Calculated properties

At the r2SCAN level, a (20-1) slab of Fe-Sn compound Fe3Sn4 (C2/m) shows an E_surf of 0.88 J m⁻².
At the a learned potential, quasi-harmonic to first order, on a structure that the potential relaxed and DFT didn't level, Mg3Ga2Se6 (R3) shows a MLIP-predicted CLTE at room temperature, averaged over the three axes of 7.7 ppm/°C, an average linear CTE (300–1000 K, MLIP) of 8.4 ppm/°C, a Grüneisen γ (300 K, ML potential) of 0.59, a MLIP-predicted isochoric thermal pressure coefficient at room temperature of 0.87 MPa/K, an a-axis CTE at room temperature (MLIP) of 9.6 ppm/°C and an αb (300 K, MLIP) of 9.6 ppm/°C.
At the G0W0 from r2SCAN level, Cs4AsH (C2/c) shows a lowest direct r2SCAN+G0W0 bandgap of 0.97 eV and a difference between the direct and fundamental band gaps (G0W0 from r2SCAN) of 0.06 eV.
At the r2SCAN+rVV10 level, Rb2TeSe4 (C2/m) shows an atomic volume of 32.0 Å3/atom.
According to G0W0 from HSE06 with spin-orbit coupling, ZrZn2Sn (P4/mmm) has a G0W0 class margin of 1.81 eV.
According to r2SCAN, zhangpeishanite (barium chloride fluoride) has an E_f of -3.64 eV atom⁻¹.
According to r2SCAN with spin-orbit coupling in second variation, L10 MnIr (P4/mmm) has an orbital moment mL of the most magnetic atom calculated with r²SCAN of 0.067 μB.
According to r2SCAN, Y2MgO (R-3m) has a largest site-resolved magnetic moment of 0.12 μB, a saturation magnetic polarisation Js of 0.00 T and an abs(P(EF)) of 0.00 %.
At the HSE06 level, RhSbAs (P2_1/c) shows a calculated smallest valence-to-conduction band separation at the same k-point of 0.75 eV. When RhSbAs (P21/c) is measured, the band gap is 0.4 eV (ceramic, 300 to 500 K, approximate thermal gap, sintered sample, resistivity vs temperature).
According to r2SCAN+U, Magnéli phase trivanadium pentoxide (P2/c) has a G-modulus of 94 GPa and a tensile modulus of 245 GPa.
At the HSE06 level, monoclinic double perovskite MoCaSr2O6 shows a B (HSE06) of 124 GPa, a HSE06 shear modulus G of 64 GPa and a HSE06 Young's modulus of 163 GPa.
At the PBEsol+DMFT at 600 K with J = 0 eV and a fixed double counting level, NiRh2Te4 (C2/m) (j: 0.0, double counting: fixed, bands: pbesol, kelvin: 600) shows a magnetic-ion character at the poorer band edge in DMFT, set to 0 if gapless or if a wide band determines the gap of 0.00 %.
According to r2SCAN, a (106) slab of Au-Rh-In compound Au2RhIn (P4/mmm) has an E_surf of 1.03 J m⁻².
At the r2SCAN+rVV10 level, GdHfF7 (gadolinium hafnium fluoride) (P2_1) (remark: the magnetic order is undecided) shows a largest site-resolved magnetic moment of 6.84 μB, a saturation magnetic polarisation Js of 0.00 T and a FM stabilisation energy against the most favourable competing order of 0.0 meV per magnetic atom.
According to DD-RSH-CAM with spin-orbit coupling, LiNbO2 (lithium niobite) (P6_3/mmc) has a calculated energy band gap of 2.52 eV.
At the r2SCAN+rVV10 level, alpha-gallium telluride shows a density of 5.38 g/cc, an energy above the convex hull of competing phases of -87 meV atom⁻¹ and an E_coh of 3.18 eV atom⁻¹. Experiment gives it a density of 5.44 g/cm³ (monoclinic).
According to AFQMC on cohesion (with the RPA's size correction), CrVO4-type indium phosphate (Cmcm) has an E_coh (AFQMC) of 5.11 eV atom⁻¹ and a fraction of the cohesive energy due to electron correlation of 39.1 %.
At the r2SCAN+U level, Fe29InO40 (iron indium oxide) (I-4) shows a largest site-resolved magnetic moment of 3.95 μB, a saturation magnetic polarisation Js of 0.72 T and a FM stabilisation energy against the most favourable competing order of -174 meV per magnetic atom.
According to PBEsol+DMFT at 600 K, Sr10MnRu4O20 (strontium manganese ruthenium oxide) (I4/mmm) has a magnetic-ion character at the poorer band edge in DMFT, set to 0 if gapless or if a wide band determines the gap of 0.00 %.
According to r2SCAN, Mn3B (manganese boride) (Pnma) has a density of 6.75 g/cc, an energy above the convex hull of competing phases of 18 meV atom⁻¹, an E_coh of 4.19 eV atom⁻¹ and a D(EF) of 0.27 per eV per atom.
According to r2SCAN, the Fe-Pt compound Fe3Pt (Fm-3m) has a magnetic moment per atom of 2.35 μ_B/atom. Measurements on Fe0.75Pt0.25 (Pm-3m) find a saturation moment per atom of 2.15 μB.
According to r2SCAN+U, TiNiTeO6 (P4_2nm) has a density of 5.67 g/cc and an energy above the convex hull of competing phases of -28 meV atom⁻¹.
At the r2SCAN level, the Fe-Rh-Cd compound FeRh2Cd (P4/mmm) shows an atomic volume of 14.8 Å3/atom.
At the r2SCAN+rVV10 level, W2MnB2 (tungsten manganese boride) (P4/mbm) shows a G-modulus of 212 GPa and a tensile modulus of 520 GPa.
At the r2SCAN level, a (112) slab of Mg3Ni7As4 (magnesium nickel arsenide) (C2/m) (no spin) shows a workfunction of 4.54 eV.
At the HSE06 level, Cu6I5Br (Cm) shows a calculated energy band gap of 2.56 eV.
According to r2SCAN, the Ga2Ge2O7(100) surface (P2_1/c) has an IP of 8.68 eV.
At the r2SCAN level, ScGeSe3 (R-3) shows an effective hole mass mh* along the direction of largest mass of 3.01 mₑ, a valence-band DOS effective mass of 7.40 mₑ, an energy separation to the next band at the valence band maximum of 0.74 eV, a smallest separation ΔE_min to the next band for near-edge hole states of 0.00 eV and a magnitude of the exchange splitting of the valence band edge of 0.00 eV.
At the r2SCAN level, a (211) slab of Ta-Re-Os compound Ta2ReOs (Fm-3m) shows a workfunction of 4.20 eV.
At the rev-vdW-DF2 level, AsTe2 (P-3m1) shows a magnetic moment per atom of 0.00 μ_B/atom.
At the r2SCAN level, La3MnBi5 (P63/mcm) shows a largest site-resolved magnetic moment of 4.19 μB, a saturation magnetic polarisation Js of 0.16 T, an abs(P(EF)) of 29 % and a FM stabilisation energy against the most favourable competing order of 13 meV per magnetic atom.
According to r2SCAN, Si2C2H3Cl5 (P-1) has a bulk modulus B0 of 5 GPa.